First-principles data

## Ba₂ZrTiO₆ (P4/mmm), +3% uniaxial strain along [001]
PET-OMat-S (machine-learned potential) results
E(ε) − E(0): 8.589 meV atom⁻¹
uniaxial tensile stress (negative in compression): 6.209 GPa

## SnGe₇ (Amm2)
rev-vdW-DF2 results
formation enthalpy: 0.0 eV atom⁻¹

## thiospinel CuTi2S4 (Fd-3m)
r2SCAN results
cell parameter a: 9.979 Å
ρ: 3.844 g cm⁻³
average nearest-neighbor distance ⟨d_NN⟩: 2.301 Å
shortest center-to-vertex distance in the Cu coordination polyhedron: 2.241 Å
distance from copper to the furthest atom in its first coordination sphere: 2.241 Å
lab value: a = 9.99 Å (spinel)

## Mg3Y2Bi4 (P-43m)
PBE results
formation enthalpy: -0.3 eV atom⁻¹

## GeBiInTe4, sheet
PW91 results
remark: doubtful
E_vac − E_VBM: 5.0 eV

## K₂Sn₂PSb (P3m1)
PBE results
C33: 34.91 GPa
C44: 13.37 GPa
Poisson's ratio from the Hill-averaged bulk and shear moduli: 0.246
isotropic aggregate V_P: 3.360 km s⁻¹
v_t (polycrystal): 1.950 km s⁻¹
Θ_D (elastic): 198.7 K

## ZrNbN₂ (P4/mmm)
PBEsol results
density of states within about 0.2 eV of the Fermi energy: 0.421 states/eV per atom
average Fermi velocity: 8.847 10⁵ m/s

## Ba₂SrMn₃O₇ (Pmmm)
PBE+U results
largest single-site spin moment (m_max): 4.170 Bohr magnetons

## InGa₂As₃ (P3m1)
PBEsol results
ρ: 5.404 g cm⁻³
average nearest-neighbor distance ⟨d_NN⟩: 2.495 Å
cell parameter a: 4.089 Å
c: 20.33 Å
⟨d⟩ from the As site to its 4 NNs: 2.518 Å

## Fe₃Co₂Pt (P-3m1), on the lattice of Fe3Co2Ni
PBE results
average nearest-neighbor distance ⟨d_NN⟩: 2.402 Å
⟨d⟩ from the Pt site to its 8 NNs: 2.523 Å

## AgP₂BiSe₆, free-standing 2D crystal, -3% biaxial strain in its plane
revPBE+D3(BJ) results
remark: doubtful
electron affinity: 4.0 eV

## W2S3Se (P3m1)
PBE results
calculated E_g^dir: 1.432 eV

## PdCo (P-3m1)
LDA results
density of states within about 0.2 eV of the Fermi energy: 0.886 states/eV per atom
average Fermi velocity: 3.668 10⁵ m/s
spin polarisation near the Fermi level: -54.65 %
largest single-site spin moment (m_max): 1.825 Bohr magnetons
lab value: PdCo (phase not stated): ordered moment = 1.97 μB (for Co, neutron diffraction)

## LaPd2Si2 (I4/mmm), on the lattice of LaMn2Si2
RPBE results
density of states within about 0.2 eV of the Fermi energy: 0.728 states/eV per atom

## germanium carbide, free-standing 2D crystal, -0.8% uniaxial strain along a shortest lattice vector
PBEsol results
remark: without LO-TO splitting
highest Γ-point phonon frequency: 877 cm⁻¹

## beta-gallium nitride
GFN1-xTB (tight binding) results
E − E_WZ: -10.84 meV atom⁻¹

## tin telluride (R-3m), on the lattice of GeTe
PBEsol results
remark: doubtful
density of states within about 0.2 eV of the Fermi energy: 0.121 states/eV per atom

## In₃GaNAs₃ (Pmm2)
WC results
volume: 24 Å³ per atom

## ZrMo₅N₆ (C2/m)
LDA results
remark: doubtful: it includes the strain energy of another functional's geometry
formation enthalpy: -1.0 eV atom⁻¹

## Co₃NiSi₄ (R3), -1.2% uniaxial strain along [0001]
GFN1-xTB (tight binding) results
volume: 12 Å³ per atom

## SnSi₃CGe₃ (Cm), +1.5% biaxial strain in the (100) plane
PBEsol results
cell parameter a: 12.49 Å
unit-cell edge length b: 3.893 Å
c: 6.734 Å
ρ: 4.455 g cm⁻³
average nearest-neighbor distance ⟨d_NN⟩: 2.200 Å
shortest center-to-vertex distance in the Sn coordination polyhedron: 2.320 Å

## Hg3ZnCdSeTe4 (Cm), +1.6% biaxial strain in the (010) plane
PBE results
volume: 35 Å³ per atom

## CdHgS₂ (P-4m2)
CHGNet 0.3.0+D3(BJ) (machine-learned potential) results
remark: without LO-TO splitting
highest Γ-point phonon frequency: 319 cm⁻¹

## NbW₂Mo₂ (Cm)
r2SCAN results
density of states within about 0.2 eV of the Fermi energy: 0.433 states/eV per atom

## W₂SSe₃ (P-3m1)
r²SCAN+D3(BJ) results
volume: 20 Å³ per atom

## germanium
r2SCAN results
volume: 23 Å³ per atom
lab value: volume = 22.64 Å³/atom (298 K, diffraction)

## GeSiO4 (C2/m)
LDA results
remark: doubtful: it includes the strain energy of another functional's geometry
relative energy vs. Pmn21 ordering: -0.672 meV atom⁻¹

## NaTmO₂ (I4₁/amd)
PBE results
magnetic moment: 0.5 μ_B/atom

## orthorhombic sodium tetrafluoroborate, +3.6% shear strain between [010] and [001]
PBEsol results
average nearest-neighbor distance ⟨d_NN⟩: 1.556 Å
shortest center-to-vertex distance in the B coordination polyhedron: 1.404 Å
distance from boron to the furthest atom in its first coordination sphere: 1.409 Å

## Mg3Na2P2S (P4/mmm), -2.4% biaxial strain in the (001) plane
PBEsol results
out-of-plane strain normal to (001): 0.969 %

## Mg2Pb (Fm-3m), -0.75% biaxial strain in the (001) plane
PBE results
lowest ω_opt(Γ) (< 0 if imaginary): 167.0 cm⁻¹

## calcite-type vanadium borate (R-3c), +2.4% biaxial strain in the (0001) plane
PBEsol results
magnetic moment: 0.4 μ_B/atom
lab value: unstrained VBO3 (R-3c): net moment = 0.362 μB/atom (from static magnetisation)